Benchmark for C5H5BF3NO (P-1)

Volume: calculated: r²SCAN+rVV10 9.46 Å³/atom | lab: 10.15 Å³/atom (93 K, diffraction)